DFT results

Ti3IrSi4 (space group Pm), Al substituting for Si (site 1 of 4), 1 in 16 by GGA-PBEsol → density of states N(E) averaged over approximately E$_{F}$ ± 0.4 eV 0.558 states/eV per atom
TaMoS2Se2 (space group P-6m2), Te substituting for Se, 1 in 8 by rev-vdW-DF2 (remark: doubtful) → density of states N(E) averaged over approximately E$_{F}$ ± 0.4 eV 0.418 states/eV per atom
trigonal ordered PtS$_{0.25}$Se$_{0.75}$Te (space group P3m1, trigonal) by PBE+D3(BJ) → density of states N(E) averaged over approximately E$_{F}$ ± 0.4 eV 0.348 states/eV per atom
delta-MoN (space group P63mc), V substituting for Mo (site 2 of 2), 1 in 16 by LDA → density of states N(E) averaged over approximately E$_{F}$ ± 0.4 eV 0.419 states/eV per atom
TiCo4Al (space group F-43m), In substituting for Al, 1 in 4 by GGA-PBEsol → density of states N(E) averaged over approximately E$_{F}$ ± 0.4 eV 1.272 states/eV per atom, electron spin polarization in an energy window around E$_{F}$ -26.00 %, largest local magnetic moment (spin contribution) 0.544 μB
trigonal Si$_{7}$C (space group P3m1, trigonal) by TPSS → density of states N(E) averaged over approximately E$_{F}$ ± 0.4 eV 0.081 states/eV per atom
tetragonal Co$_{2}$CaAs$_{2}$ (space group I4/mmm, tetragonal) by LDA → density of states N(E) averaged over approximately E$_{F}$ ± 0.4 eV 0.729 states/eV per atom, electron spin polarization in an energy window around E$_{F}$ 2.08 %, largest local magnetic moment (spin contribution) 0.554 μB; vs measured: ordered moment = 0.37 μB (for Co, 10 K, saturation magnetisation)
HfZrN2 (space group P4/mmm), neutral Hf vacancy, under -0.8% of biaxial strain in the (001) plane, 32-atom cell by GGA-PBE → density of states N(E) averaged over approximately E$_{F}$ ± 0.4 eV 0.285 states/eV per atom
hexagonal Os$_{3}$LuB$_{2}$ (space group P6/mmm, hexagonal) by GGA-PBEsol → density of states N(E) averaged over approximately E$_{F}$ ± 0.4 eV 0.560 states/eV per atom
HfTaW2O8 (space group P-1) by LAK → density of states N(E) averaged over approximately E$_{F}$ ± 0.4 eV 0.396 states/eV per atom
Zr4Al2CN (space group P-3m1), neutral C-on-N antisite, 32-atom cell by GGA-PBEsol → density of states N(E) averaged over approximately E$_{F}$ ± 0.4 eV 0.375 states/eV per atom
monoclinic ordered W$_{0.5}$Mo$_{0.5}$N (space group Cm, monoclinic) by GGA-PBE → density of states N(E) averaged over approximately E$_{F}$ ± 0.4 eV 0.527 states/eV per atom
Rh2P (space group Fm-3m), neutral P vacancy, 24-atom cell by GGA-PBEsol → density of states N(E) averaged over approximately E$_{F}$ ± 0.4 eV 0.560 states/eV per atom
trigonal ordered PtSe$_{1.25}$Te$_{0.75}$ (space group P3m1, trigonal), Bi substituting for Se (site 3 of 5), 6.67% Bi doping by r2SCAN+D3(BJ) → density of states N(E) averaged over approximately E$_{F}$ ± 0.4 eV 0.271 states/eV per atom
D022 Al$_{3}$Nb, Hf substituting for Nb, 1 out of 9 by LDA → density of states N(E) averaged over approximately E$_{F}$ ± 0.4 eV 0.191 states/eV per atom
Nb2CIn MAX phase (space group P63/mmc), Mo substituting for Nb, 1 in 16 by r2SCAN+SOC → density of states N(E) averaged over approximately E$_{F}$ ± 0.4 eV 0.435 states/eV per atom
NbMoWReS8 (space group Pmm2) by r2SCAN+D3(BJ) → density of states N(E) averaged over approximately E$_{F}$ ± 0.4 eV 0.360 states/eV per atom, mixing enthalpy with respect to Pmm2 NbW$_{2}$ReS$_{8}$ and Pmm2 NbMo$_{2}$ReS$_{8}$ -0.520 meV per atom
monoclinic Ni$_{2}$CoFeB$_{4}$ (space group Pm, monoclinic), Mn substituting for Fe, 1 out of 4 by RPBE → density of states N(E) averaged over approximately E$_{F}$ ± 0.4 eV 0.411 states/eV per atom
simple cubic Ge (space group Pm-3m) by GFN1-xTB (tight binding) → density of states N(E) averaged over approximately E$_{F}$ ± 0.4 eV 0.487 states/eV per atom
monoclinic PtNi$_{3}$GeSi$_{3}$ (space group Pm, monoclinic) by WC → density of states N(E) averaged over approximately E$_{F}$ ± 0.4 eV 0.322 states/eV per atom
orthorhombic MoW$_{2}$NbS$_{8}$ (space group Pmm2, orthorhombic), neutral interstitial O atom, supercell size: 24 atoms by r2SCAN+rVV10 (remark: doubtful) → density of states N(E) averaged over approximately E$_{F}$ ± 0.4 eV 0.255 states/eV per atom
orthorhombic PtSi (space group Pnma, orthorhombic), Au substituting for Pt, 1 out of 16 by PW91 → density of states N(E) averaged over approximately E$_{F}$ ± 0.4 eV 0.255 states/eV per atom
ZnPb (space group P4/mmm) by GGA-PBE (remark: doubtful: the k-mesh, or the interpolation on it, may be too coarse) → density of states N(E) averaged over approximately E$_{F}$ ± 0.4 eV 0.461 states/eV per atom
monoclinic MoSeTe (space group Pm, monoclinic), Sb substituting for Mo (next to 2 Mo, 2 Se and 4 Te), 25% Sb doping by PBE+D3(BJ) → density of states N(E) averaged over approximately E$_{F}$ ± 0.4 eV 0.471 states/eV per atom
PdNi2 (space group P-3m1) by GGA-PBE → density of states N(E) averaged over approximately E$_{F}$ ± 0.4 eV 1.487 states/eV per atom, electron spin polarization in an energy window around E$_{F}$ -66.65 %, largest local magnetic moment (spin contribution) 0.770 μB
HfZr3N4 (space group Pm-3m) by r²SCAN → density of states N(E) averaged over approximately E$_{F}$ ± 0.4 eV 0.314 states/eV per atom, Voigt–Reuss–Hill shear modulus 162.8 GPa, Young's modulus E in the Hill approximation 406.8 GPa, mixing enthalpy with respect to Fm-3m ZrN and Fm-3m HfN 3.254 meV per atom, Poisson's ratio (Voigt–Reuss–Hill average) 0.250, polycrystalline longitudinal elastic wave velocity v$_{l}$ 7.426 km s⁻¹
GeSi2C2Sn (space group P3m1), B substituting for C (next to 3 Si and 1 Sn), 1 in 8 by LDA → density of states N(E) averaged over approximately E$_{F}$ ± 0.4 eV 0.089 states/eV per atom
rhombohedral Zr$_{6}$CN$_{3}$ (space group R3, rhombohedral) by GGA-PBEsol → density of states N(E) averaged over approximately E$_{F}$ ± 0.4 eV 0.541 states/eV per atom
cubic Si$_{4}$GeC$_{3}$ (space group P-43m, cubic), B substituting for Ge, 1 out of 4 by r²SCAN (remark: doubtful) → density of states N(E) averaged over approximately E$_{F}$ ± 0.4 eV 0.155 states/eV per atom
monoclinic Ni$_{3}$IrTi$_{4}$Si$_{4}$ (space group Pm, monoclinic), neutral Ni monovacancy (site 1 of 3), supercell size: 24 atoms by GGA-PBEsol → density of states N(E) averaged over approximately E$_{F}$ ± 0.4 eV 0.682 states/eV per atom
trigonal ordered In$_{0.5}$Al$_{0.5}$As$_{0.5}$Sb$_{0.5}$ (space group P3m1, trigonal), Ge substituting for Sb, 1 out of 9 by LDA → density of states N(E) averaged over approximately E$_{F}$ ± 0.4 eV 0.105 states/eV per atom
orthorhombic ordered Ta$_{0.75}$Nb$_{0.25}$W (space group Pmmm, orthorhombic) by optB88-vdW → density of states N(E) averaged over approximately E$_{F}$ ± 0.4 eV 0.731 states/eV per atom, mixing enthalpy with respect to Pmmm Ta$_{3}$W$_{5}$ and Pmmm Ta$_{3}$Nb$_{5}$ -12.34 meV per atom